Relaxed structures from a DFT study of BAs (F-43m) with Si on 6.25% of the As sites (2.3×10²¹ cm⁻³); periodic array of neutral dopants, at the undoped r2SCAN lattice

They can include metastable forms, forms that only their symmetry keeps from distorting, and reference structures, such as a clean host or a free molecule. Many lattices were held, and may come from another functional.

A doped cell (B16SiAs15), relaxed in r2SCAN on the undoped crystal's lattice:
{"group": "I-43m", "cell": {"a": 9.569}, "sites": [["As", "6b", 0, 0, 0.5], ["As", "24g", 0.0007, 0.2492, 0.7508], ["B", "8c", 0.123, 0.123, 0.877], ["B", "24g", 0.125, 0.125, 0.3748], ["Si", "2a", 0, 0, 0]]}
